{"compound": "alpha-Li₃BN₂", "method": "HSE06", "volume [Å³/atom]": 9, "measured": "volume 9.45 Å³/atom (diffraction)"}
{"compound": "In₂Hg₂Te", "space_group": "R-3m", "method": "r2SCAN+rVV10", "volume [Å³/atom]": 28}
{"compound": "AlPt₅Mn₂", "space_group": "Pbam", "method": "r2SCAN", "volume [Å³/atom]": 15}
{"compound": "NiSr₈Ba₇O₁₆", "space_group": "C2/m", "method": "r2SCAN", "volume [Å³/atom]": 19}